Simulation summary

compound & space group & system & theory & remark & result & expt. \\
\hline
Nb$_2$C (diniobium carbide) & #164 & (11$\bar{2}$0) facet, 4.7-Å-thick slab & PET-MAD-S 1.6 (machine-learned potential) & - & surface energy σ 3.2 J/m² & - \\
AlBN2 & R3m & (11-20) surface, 14.2 Å film & r2SCAN & doubtful: the cells may differ in a second way, such as a distortion that only some of them made, so their differences needn't come from the stated change & conduction band minimum below the vacuum level 2.1 eV & - \\
wurtzite LiBr & P63mc & - & PBEsol & - & calculated bandgap energy 4.8 eV & LiBr (NaCl structure, Fm-3m): band gap 7.6 eV \\
CrVO$_4$ (chromium vanadate) & #109 & (110) facet, 4.6-Å-thick slab & PBE & - & max. atomic spin moment m$_s$ 2.625 μB & - \\
TiW$_2$ & #164 & (11$\bar{2}$0) facet, 11.1-Å-thick slab & PBEsol & - & mean nearest-neighbor separation 2.649 angstrom; film thickness measured between the outermost atomic centers 8.954 angstrom; minimum interatomic distance 2.605 angstrom & - \\
K2PdCl4 & P4/mmm & - & HSE06 & - & calculated bandgap energy 3.2 eV & optical gap 1.83 eV (single crystal, 8 K, optical absorption) \\
CaHgF$_4$ & #65 & (100) facet, 10.9-Å-thick slab & HSE06@PBE & - & calculated E$_g$ (direct) 4.016 eV & - \\
Hf2MoWO10 & Cm & - & r2SCAN & - & average distance from Mo to its 6 nearest neighbors 1.919 angstrom; average distance from W to its 6 nearest neighbors 1.921 angstrom & - \\
ordered SrHf$_{0.5}$Ti$_{0.5}$O$_3$ & #87 & (100) facet, 8.4-Å-thick slab & PBEsol & - & conduction band minimum below the vacuum level 3.2 eV & - \\
ilmenite NaSbO3 & R-3 & (11-20) surface, 5.3 Å film & HSE06 & doubtful: the cells may differ in a second way, such as a distortion that only some of them made, so their differences needn't come from the stated change & conduction band minimum below the vacuum level 4.0 eV & - \\
CdCl$_2$ (cadmium chloride) & #166 & 2D form, layer number N = 1 & PBEsol+D3 & - & conduction band minimum below the vacuum level 4.0 eV & - \\
TiSi (titanium monosilicide) & #65 & neutral H interstitial defect (H$_\text{i}$), Ti-rich case, periodic cell with 32 atoms & MACE-MPA-0 (machine-learned potential) & - & defect formation enthalpy ΔH$_f$ 0.4 eV & - \\
zircon-type ZrSiO$_4$ & - & - & r2SCAN & - & E$_{form}$ -3.4 eV per atom & formation enthalpy -2033.4 kJ/mol (zircon) \\
ordered InP$_{0.2}$As$_{0.4}$Sb$_{0.4}$ & #160 & (11$\bar{2}$0) facet, 8.9-Å-thick slab & PBE & - & conduction band minimum below the vacuum level 4.0 eV & - \\
ordered GeS$_{0.5}$Te$_{0.5}$ & #8 & (010) facet, 6.0-Å-thick slab & PBEsol & - & IP 5.1 eV & - \\
ordered Sc$_{0.5}$Ga$_{0.5}$N & #227 & - & PBEsol & - & volume per atom 10 A^3/atom & - \\
α-quartz germanium dioxide & - & - & PBEsol & - & calculated bandgap energy 3.4 eV & band gap 6.6 eV (hexagonal, quartz type) \\
SnSe$_2$ (tin diselenide) & - & neutral Se antisite on the Sn site (Se$_\text{Sn}$) in a sheet, Sn-rich case, periodic cell with 36 atoms & PBE & - & defect formation enthalpy ΔH$_f$ 2.0 eV & - \\
2H-WSSe & P63mc & - & rev-vdW-DF2 & - & calculated E$_g$ (direct) 1.727 eV & WSSe (alloy, P63/mmc): optical gap 1.77 eV (1 layer, micro-photoluminescence peak) \\
GeBi$_4$Te$_7$ & #164 & neutral vacant Bi site (Va$_\text{Bi}$) (site 1 of 2), pure-element reservoirs, 36-atom supercell & rVV10 & doubtful & defect formation enthalpy ΔH$_f$ 2.4 eV & - \\
IrSbS & #31 & (100) facet, 7.7-Å-thick slab & LDA & - & mean nearest-neighbor separation 2.341 angstrom; film thickness measured between the outermost atomic centers 5.920 angstrom; minimum interatomic distance 2.195 angstrom & - \\
ordered AlP$_{0.5}$As$_{0.5}$ & #160 & S replacing As (S$_\text{As}$), biaxial ε$_∥$ = +1.2% in (0001) ({111} in cubic indices), 1/7 substitution & LDA & doubtful: it includes the strain energy of another functional's geometry & ΔE$_{sub}$ -0.1 eV & - \\
K$_3$AgCr$_2$O$_8$ & #164 & - & PBE & - & direction-averaged optical dielectric constant 3.568; polarization-averaged long-wavelength refractive index 1.889; birefringence (n$_e$ − n$_o$) -0.075 & - \\
In$_2$Al$_5$PAs$_6$ & #1 & - & PBE & - & lattice parameter a 4.115 angstrom; b 7.119 angstrom; unit-cell parameter c 12.38 angstrom & - \\